Calculated properties

Formula; Space group; Method; Atomic volume [Å3/atom]; expt.
TaV3Co2; Fmm2; HSE06; 13.0; -
alumina; P6₃/mmc; rigid-ion Morse (force field); 8.8; Al2O3 (R-3c): volume 8.47 Å³/atom (diffraction)
BaAs; P1̄; PBEsol; 32.0; -
Hf₂ZrS₃Se₃; P31m; r2SCAN+D3(BJ); 23.9; -
Al₄N₂PAs; P3m1; PBEsol; 15.4; -
NaLiTi₂Ir₂Sn₂; P4̄m2; r2SCAN; 16.1; -
FeMn₆Pd; Pmm2; MACE-MPA-0 (machine-learned potential); 11.9; -
germanium carbide; P4₂/mnm; N12; 12.3; -